Calculated properties

guanajuatite (Bi2Se3) by r2SCAN+rVV10 → mean atomic volume 28.4 Å³ per atom; vs experiment: volume = 28.11 Å³/atom (diffraction)
AgBa3Cu [P2_1/m] by r2SCAN+rVV10 → mean atomic volume 42.6 Å³ per atom
Zn2Zr13 [P-1] by r2SCAN → mean atomic volume 22.1 Å³ per atom
ZrNbN2 [P4/mmm] by r2SCAN+rVV10 → mean atomic volume 11.3 Å³ per atom